Simulation summary

Sb4S3Te3 (space group Cm), sheet, 2 layers by LDA (remark: doubtful: the gap is so narrow that the bands may be inverted) → directional harmonic mean hole mass ⟨1/m_h*⟩⁻¹ 0.405 m₀
2H-tantalum(IV) sulfide, sheet, N = 2 layers by LDA → cleavage energy E_cl 0.23 J/m2
C2GeSi5 (010) (space group Cm), 3.5 Å thick layer by PBE → calculated band gap 0.00 eV
L21 NiCo2Ge by PBE → magnetization M 0.68 μ_B/atom
Sn2GeSiO8 (space group C2/m) by MACE-MPA-0 (machine-learned potential) → isotropic shear modulus μ (Hill approximation) 115.2 GPa, VRH Young's modulus 291.3 GPa, ν_H 0.264, speed of sound (longitudinal, polycrystalline) 7.705 km/s, transverse sound velocity v_t of the polycrystalline aggregate 4.360 km/s, Debye temperature from elastic constants 656.3 K
PtNiAl2 (space group Pmn21) by PBE → lattice constant a 4.147 Å, lattice constant b 5.218 Å, unit-cell edge length c 5.213 Å, density 9.061 g/cm3, ⟨d_NN⟩ 2.513 Å, shortest interatomic distance d_min 2.481 Å
Al2LiNaSe4 (space group C2221) by PBE+D3(BJ) → calculated band gap 2.63 eV
ZnSnSe2 (space group R3m) by HSE06 (remark: doubtful: the step to a band edge, which was taken from another method's bands, may not hold here) → calculated minimum direct energy gap 0.841 eV
Al7CoTi4 (space group Pmmm) by LDA (remark: not the ground state; doubtful: it includes the strain energy of another functional's geometry) → ΔH_f -0.41 eV per atom
hafnium(IV) selenide (space group P21/c) by PBEsol → calculated minimum direct energy gap 0.802 eV; vs experiment: HfSe2 (1T, P-3m1): smallest direct gap = 2.02 eV (reflectivity)
FeB, (010) film, about 7 Å thick, with Co for the outermost Fe by WC → magnetization M 0.41 μ_B/atom
metallic lithium (space group Im-3m) by PBEsol → bulk modulus B 14 GPa; vs experiment: bulk modulus = 11.402 GPa (bcc, 298 K, annealed)